DFT results

C10H14O4Pt [P-1, no. 2], under 4 GPa pressure by DFT (LDA) => computed Eg^dir 2.158 eV
Ba2WO5 [Pnma, no. 62], applied [001]–[100] shear of +1.5% by CAM-B3LYP => computed Eg^dir 7.540 eV [experiment: unstrained Ba2WO5 (Pnma): band gap 3.9 eV (powder, UV-vis diffuse reflectance)]
SrLaAgSe3 [C2/m, no. 12], (010)-plane biaxial strain: +1.5% by rSCAN => computed Eg^dir 1.265 eV
Ga2Al3N4P [I-4m2, no. 119] by DFT-r2SCAN => computed Eg^dir 0.854 eV
Li6UO6 [R-3m, no. 166], (0001)-plane biaxial strain: +1% by DSH => computed Eg^dir 6.491 eV
BiInO3 [Pna2_1, no. 33] by DFT-HSE06 => computed Eg^dir 4.273 eV, 50th-percentile optical transition energy 7.344 eV
LaAlSe2 [Cm], at 6 GPa by SCAN+rVV10 (remark: doubtful) => computed Eg^dir 0.706 eV
Ge2H4O2SSe [Pc], at 3 GPa by RS-DDH => computed Eg^dir 4.401 eV
LuAlH6 [R-3m, no. 166], at the lattice parameters of NdAlH6 by DFT-HSE06 => computed Eg^dir 3.788 eV
C6Cl2N2S4 [P2_1/c, no. 14], +2.4% biaxial strain in (001), no Poisson relaxation by HSE06+D3 => computed Eg^dir 1.624 eV
Bi2O2Te [I4/mmm, no. 139], under uniaxial strain of -0.5% in the [110] direction by MN12-SX => computed Eg^dir 1.766 eV
C18H14O2Se2 [P-1, no. 2], at the lattice parameters of C18H14O2S2 by HSE06+D3(BJ) => computed Eg^dir 1.478 eV
C2H12F6N6Ti [C2/m], -1.2% biaxial strain in the (001) plane by GW (G0W0 from r²SCAN) => computed Eg^dir 6.996 eV
Sn3AsO4F3 [R3, no. 146] by DSH => computed Eg^dir 5.946 eV
AsSe [P2_1/c, no. 14], under 2 GPa pressure by ωB97X => computed Eg^dir 6.339 eV
Sr3V2O8 [R-3m] by evGW0@PBEsol => computed Eg^dir 6.914 eV [experiment: optical gap 3.85 eV (rhombohedral, fundamental absorption boundary, optical absorption)]
Ga2BN3 [Imm2], at 2.5 GPa by DFT-HSE06 => computed Eg^dir 4.177 eV, hole conductivity effective mass (directional harmonic mean) 0.494 mₑ
Sr2CrTaO6 [P4/mbm, no. 127], antiferromagnetic order between adjacent (100) planes by DFT-HSE06 => computed Eg^dir 2.689 eV, maximum site-projected spin moment 2.786 μ_B
Cd6STe5 [P3m1, no. 156] by DFT-HSE06 => computed Eg^dir 1.200 eV
Al2Ga2PAs3 [F-43m] by DFT-HSE06 => computed Eg^dir 2.002 eV
C3H3BrN2O3 [P21/m], +1% biaxial strain in the (001) plane by r²SCAN+D3(BJ) => computed Eg^dir 3.357 eV
CaHfN2 [P4/nmm, no. 129] by MS2 => computed Eg^dir 1.930 eV
In3Ga3NP4As [P1] by r²SCAN0 => computed Eg^dir 1.905 eV
HOF [P212121] by HSE06+D3 => computed Eg^dir 6.442 eV
C10H5Cl2NO2 [P-1, no. 2], under 2 GPa pressure by GW (G0W0 from r²SCAN) => computed Eg^dir 4.816 eV
wurtzite ZnSe, ε = +3% along [11-20], all other strain components zero by DFT-HSE06 => computed Eg^dir 2.213 eV, hole conductivity effective mass (directional harmonic mean) 0.376 mₑ, strain energy Es 6.344 meV per atom, σ_uniaxial (tensile > 0) 2.856 GPa [experiment: unstrained ZnSe (F-43m): hole mass 0.6 m_e (density-of-states); unstrained ZnSe (wurtzite, P63mc): band gap 2.8 eV]
C6HI2N3O6 [C2, no. 5] by rVV10 => computed Eg^dir 1.724 eV
ordered Sn0.25Si0.75SbS [P1, no. 1], at the lattice parameters of SnSi3As4S4 by PBEsol+D3 (remark: doubtful: the gap is so narrow that the bands may be crossed or inverted) => computed Eg^dir 0.433 eV
ordered GeSe0.75Te0.25 [Pm, no. 6], under uniaxial strain of +0.8% in the [010] direction by DD-r²SCANH => computed Eg^dir 1.168 eV
Sr3SiS [Pm-3m, no. 221] by BEEF-vdW (remark: doubtful: the gap is so narrow that the bands may be crossed or inverted) => computed Eg^dir 0.024 eV
Li2HfBr6 [P-31m, no. 162] by HSE06+D3(BJ) => computed Eg^dir 4.391 eV, hole conductivity effective mass (directional harmonic mean) 0.931 mₑ
C5H10N2O7P2 [P-1, no. 2], under 4 GPa pressure by TASK => computed Eg^dir 5.628 eV